r2SCAN+rVV10 predicts that I4/mmm In(101) on C2/c Pd5B2(100) has a work of interfacial separation of 2.77 J m-2 and a shortest distance across the interface of 2.72 Å.
r2SCAN+rVV10 predicts that P63/mmc C(0001) on R-3c In5Cl9(11-20) has a shortest distance across the interface of 3.21 Å and an interface dipole Δ of -0.267 eV.
r2SCAN+rVV10 with HSE06 band edges predicts that a Sn(100) [I4_1/amd]/Si2N2O(100) [Cmc2_1] stack (remark: this method failed a lab check: a barrier's change between two metals on one substrate) has an electron Schottky barrier of 3.72 eV and a hole Schottky barrier of 2.93 eV.
RPBE gives C40 tantalum digermanide (compare: mixture) a volume V from the Hammer–Hansen–Nørskov functional (RPBE) of 16.71 Å³ per atom and a formation energy computed using the RPBE functional of -0.181 eV/atom. In experiments on TaGe2 (P6222), the volume is 15.79 Å³/atom (diffraction).
r2SCAN+rVV10 predicts that Bi4Si3O12(100) [I-43d] covered by TaN(10-11) [P-62m] (remark: this method failed a lab check: work of separation) has a work of interfacial separation of 2.09 J m-2.
r2SCAN+rVV10 predicts that rock salt-type TaC(001) with an Ag(001) overlayer has a work of separation (WoS) of 1.68 J m-2, a metal–substrate work of adhesion Wa (not exceeding 2σ_metal) of 1.68 J m-2, a contact angle of 72.8 degrees and a separation between the metal and substrate slabs of 2.46 Å.
HSE06 with spin–orbit coupling gives the junction between ZnO and MgxZn1−xO (x = 0.375), strained to GaN (0001) a conduction band discontinuity ΔEc (positive if higher in Mg0.375Zn0.625O) of 0.500 eV, a calculated bandgap of ZnO of 2.46 eV and a calculated bandgap of Mg0.375Zn0.625O of 3.33 eV.
r2SCAN+rVV10 with HSE06 band edges predicts that the ThO2(110) [Fm-3m]/Si3N4(10-10) [P6_3/m] heterointerface, coincidence cell 2 has a valence band discontinuity ΔEv (positive if higher in ThO2) of -2.43 eV and a conduction band discontinuity ΔEc (positive if higher in ThO2) of -2.19 eV.